Calculated properties

We ran HSE06 on C₁₂H₁₀Dy₂O₁₆ (P1̄) (remark: 4f levels left out) and found that its computed min. direct gap is 4.72 eV. We ran HSE06 on ordered Rb₁.₅K₀.₅WS₄ (P3̄m1) and found that its computed min. direct gap is 3.01 eV, its computed band gap with SOC is 2.93 eV and its computed minimum direct band gap with spin-orbit coupling is 3.00 eV. When NbSnO₄ (Cm) is calculated with HSE06, the computed min. direct gap is 2.32 eV, the computed band gap with SOC is 1.89 eV and the computed minimum direct band gap with spin-orbit coupling is 2.32 eV. When PdMnBr₆ (C2/m) is calculated with HSE06, the computed min. direct gap is 1.06 eV. When MoSc₃O₆ (R3̄) is calculated with HSE06, the computed min. direct gap is 3.15 eV. When MnC₁₂N₄H₈Se₂Cl₂ (P1̄) is calculated with HSE06, the computed min. direct gap is 2.71 eV. We ran HSE06 on CsSbCl₄F₂ (P4₂/m) and found that its computed min. direct gap is 3.70 eV, its computed band gap with SOC is 3.70 eV and its computed minimum direct band gap with spin-orbit coupling is 3.70 eV. When AgY₅Se₈ (F4̄3m) is calculated with HSE06, the computed min. direct gap is 2.53 eV and the computed band gap with SOC is 2.45 eV. We ran HSE06 on C6H7NS (P-1) and found that its computed min. direct gap is 3.31 eV and its computed band gap with SOC is 3.25 eV. When BaAgRbBr₄ (P2₁/m) is calculated with HSE06, the computed min. direct gap is 4.11 eV and the computed band gap with SOC is 4.06 eV. When PaCs₄Se₄ (I4̄2m) is calculated with r2SCAN+rVV10, the computed min. direct gap is 0.87 eV and the computed band gap with SOC is 0.68 eV. We ran HSE06 on WCa₃O₆ (C2/m) and found that its computed min. direct gap is 4.62 eV, its computed band gap with SOC is 4.59 eV and its computed minimum direct band gap with spin-orbit coupling is 4.60 eV. In the lab, WCa3O6 (P21/c) shows a band gap of 3.6 eV (powder, diffuse reflectance). When TlCuPdF5 (Imma) is calculated with r2SCAN+U, the computed min. direct gap is 0.37 eV and the computed band gap with SOC is 0.34 eV. We ran r2SCAN+U+rVV10 on VMnKCl₆ (P312) and found that its computed min. direct gap is 1.38 eV. We ran HSE06 on C₁₉H₁₅BrO₃ (P1̄) and found that its computed min. direct gap is 3.06 eV and its computed band gap with SOC is 3.02 eV. When RuTlCs₂Cl₆ (Fm3̄m) is calculated with HSE06, the computed min. direct gap is 2.22 eV. When PbVO3Cl (Pnma) is calculated with HSE06, the computed min. direct gap is 3.30 eV, the computed band gap with SOC is 3.14 eV and the computed minimum direct band gap with spin-orbit coupling is 3.28 eV. Experimentally, it has a band gap of 2.25 eV (powder, diffuse reflectance). When C₁₃H₁₈BrClO₃ (P2₁) is calculated with HSE06, the computed min. direct gap is 5.47 eV and the computed band gap with SOC is 5.42 eV. We ran r2SCAN+rVV10 on CuP₄Se₄I (Cmce) and found that its computed min. direct gap is 1.85 eV and its computed band gap with SOC is 1.73 eV. We ran HSE06 on Al₂RaSi₂O₈ (P3̄) and found that its computed min. direct gap is 6.46 eV, its computed band gap with SOC is 6.43 eV and its computed minimum direct band gap with spin-orbit coupling is 6.45 eV. We ran HSE06 on NbAg₂RbBr₈ (P1̄) and found that its computed min. direct gap is 0.75 eV, its computed band gap with SOC is 0.74 eV and its computed minimum direct band gap with spin-orbit coupling is 0.74 eV. We ran HSE06 on Li2GaAlO4 (Pmn21) and found that its computed min. direct gap is 5.74 eV and its computed band gap with SOC is 5.73 eV. When CdCs₂Br₃Cl (Immm) is calculated with HSE06, the computed min. direct gap is 4.11 eV and the computed band gap with SOC is 3.70 eV. We ran HSE06 on NbIn₂Cl₄F₂ (C2/m) and found that its computed min. direct gap is 2.30 eV.